Simulation summary

## rhombohedral MgPb$_3$S$_3$Se (R3m)
r2SCAN+rVV10+SOC results
volume: 24.6 Å³ per atom

## ZnHfO3 (R3c)
vdW-DF2 results
volume: 12.5 Å³ per atom

## tetragonal YZrIr$_2$Al (I-4m2), uniaxially strained by +2.4% along [001]
PET-OMat-S (machine-learned potential) results
volume: 20.2 Å³ per atom

## triclinic CuInSnTe$_3$Se (P1)
HSE06 hybrid DFT results
volume: 31.8 Å³ per atom

## orthorhombic WGe$_5$C$_6$ (C222)
GFN1-xTB (tight binding) results
volume: 12.9 Å³ per atom

## CuBiS2 (Pnma), -1.6% uniaxial strain along [001]
GGA-PBEsol results
volume: 21.1 Å³ per atom
measured: unstrained CuBiS2 (Pnma): volume 21.85 Å³/atom (diffraction)

## orthorhombic InAl$_2$P$_3$ (Imm2), under biaxial strain of +2.4% in the (001) plane
r2SCAN meta-GGA results
volume: 22.5 Å³ per atom

## LiICl2 (R-3m)
HSE03 results
volume: 38.2 Å³ per atom